Calculated properties

monoclinic ScRhAu4 in C2/m, no. 12; HSE06; N(E) within ~0.2 eV of EF: 0.395 states/eV per atom
SrCaAgSb in F-43m; PBEsol; polycrystalline shear modulus in the Voigt-Reuss-Hill approximation: 25.32 GPa; Hill-averaged Young's modulus: 63.11 GPa; c11: 78.58 GPa; c12: 22.88 GPa; c44: 23.76 GPa; Poisson's ratio from the Hill-averaged bulk and shear moduli: 0.246
tetragonal Sr4SnTe5 in I4/mmm, no. 139; sX-LDA; theoretical band-gap energy: 1.09 eV
orthorhombic K2PtS2 in Cmc21, no. 36; r2SCAN; static dielectric constant ε0: 8.2
tetragonal Ti2ZnSi in P4/mmm, no. 123; PBEsol; B0: 131 GPa
rhombohedral Al4C3, (10-10) biaxial strain, ε = +2%; PBEsol (remark: without LO-TO splitting); highest phonon wavenumber at q = 0 (without LO–TO splitting): 808 cm-1 [experiment: unstrained Al4C3 (R-3m): highest zone-centre phonon = 864.4 cm⁻¹ (powder, Raman)]
monoclinic PB3O6 in C2, no. 5; mTASK; average electron effective mass: 1.52 mₑ
tetragonal Li2BeSnSe4 in I-4, no. 82; r2SCAN; lowest optical-branch frequency at the BZ center (negative for an imaginary mode): 77.46 cm-1; direction-averaged optical dielectric constant: 5.522; directionally averaged long-wavelength refractive index: 2.350; birefringence n∥ − n⊥ relative to the optic axis: 0.106
monoclinic NaO2Cl in C2/c, no. 15, +1% [001] uniaxial strain; r2SCAN; longest Na bond length in the first coordination shell: 2.497 Å; average transverse strain: -0.267 %
hexagonal YScCSe in P-6m2, no. 187; r2SCAN; N(E) within ~0.2 eV of EF: 0.029 states/eV per atom
tetragonal AuInPd2 in P4/mmm, no. 123; r2SCAN; N(E) within ~0.2 eV of EF: 0.280 states/eV per atom; ħω_p (directional average): 6.181 eV; bare in-plane plasma frequency ωp,ab: 6.693 eV; bare c-axis plasma frequency ωp,c: 5.000 eV; ρ0λ averaged over transport directions: 12.52 10⁻¹⁶ Ω m²; basal-plane resistivity scaling figure of merit (ρ0λ): 10.67 10⁻¹⁶ Ω m²
Ta5Cr in P4/mmm; HSEsol; theoretical band-gap energy: 0.00 eV
Ti3Rh in Cmcm; r2SCAN; e-ph coupling constant: 0.437; conduction-electron mean free path at room temperature: 4.108 nm
tetragonal Cr3WSb8 in P422, no. 89, (110) biaxial strain, ε = -1.2%; PBEsol (remark: without LO-TO splitting); highest phonon wavenumber at q = 0 (without LO–TO splitting): 241 cm-1
hexagonal EuIr3B2 in P6/mmm, no. 191; AM05+U; N(E) within ~0.2 eV of EF: 0.216 states/eV per atom; spin polarization near the Fermi level: 20.85 %; maximum site-projected spin moment: 6.744 μ_B
monoclinic BaPb2SnTe4 in P2/m, no. 10; SevenNet-l3i5 (machine-learned potential); lowest optical-branch frequency at the BZ center (negative for an imaginary mode): -42.96 cm-1
tetragonal Nb2IrPt5 in I4/mmm, no. 139, uniaxial [100] strain of -3%, laterally clamped; PET-OMat-S (machine-learned potential); strain-induced change in total energy: 19.65 meV/atom; σ_uniaxial (tensile > 0): -14.00 GPa
rhombohedral W3N2 in R-3m, no. 166; r2SCAN+rVV10; volume: 11.2 Å^3/atom
rhombohedral In3Al2AsSb4 in R3m, no. 160; r2SCAN+rVV10; volume: 31.0 Å^3/atom
tetragonal Co4Ni4AsP3 in I4mm, no. 107; r2SCAN+SOC; volume: 11.3 Å^3/atom
tetragonal IrRhPt10 in I4/mmm, no. 139; PBEsol; volume: 14.8 Å^3/atom
Sc8LiMg3 in Cm; SevenNet-l3i5 (machine-learned potential); B0: 49 GPa
Zr2CoSi2 in Immm, on the lattice of Zr2PdSi2; PBEsol; N(E) within ~0.2 eV of EF: 0.725 states/eV per atom
orthorhombic Ta2PtPd in Cmmm, no. 65, (001) biaxial strain, ε = +1.5%; PET-OMat-S (machine-learned potential) (remark: without LO-TO splitting); highest phonon wavenumber at q = 0 (without LO–TO splitting): 175 cm-1
orthorhombic Zr2TaRu6Sn3 in Cmmm, no. 65; r2SCAN; volume: 16.6 Å^3/atom
orthorhombic Hf3NbNi2 in Fmm2, no. 42; HSE06; N(E) within ~0.2 eV of EF: 0.792 states/eV per atom
triclinic Hg2MnZnS2Se2 in P1, no. 1; MACE-MPA-0 (machine-learned potential); volume: 25.7 Å^3/atom
HfTa3Pd2Sb6 in Fmm2; PET-MAD-S 1.6 (machine-learned potential); polycrystalline shear modulus in the Voigt-Reuss-Hill approximation: 55.94 GPa; Hill-averaged Young's modulus: 145.7 GPa; maximum zone-centre vibrational frequency of the computational cell: 213.6 cm-1; energy relative to the composition-weighted average of Ta2PdSb3 and Hf2PdSb3 in their P-4m2 forms: 3.474 meV/atom; Poisson's ratio from the Hill-averaged bulk and shear moduli: 0.302; polycrystalline longitudinal sound velocity: 4.222 km/s
rhombohedral Mg2HgZn2O5 in R3m, no. 160, P = 3 GPa; r2SCAN (remark: without LO-TO splitting); highest phonon wavenumber at q = 0 (without LO–TO splitting): 637 cm-1
triclinic Li2InAlSeS3 in P1, no. 1, (001) biaxial strain, ε = -0.8%; M08-HX; theoretical minimum direct band gap: 5.972 eV
monoclinic GaNbO4 in C2/m, no. 12; r2SCAN; lowest optical-branch frequency at the BZ center (negative for an imaginary mode): 110.8 cm-1; mean phonon thermal conductivity κph at a temperature of 300 K: 9.125 W/mK; average lattice thermal conductivity of the isotopically pure crystal at room temperature: 9.142 W/mK
tetragonal MgSO4 in I-4, no. 82, +1% [001] uniaxial strain; PBEsol; strain-induced change in total energy: 0.038 meV/atom; σ_uniaxial (tensile > 0): 0.162 GPa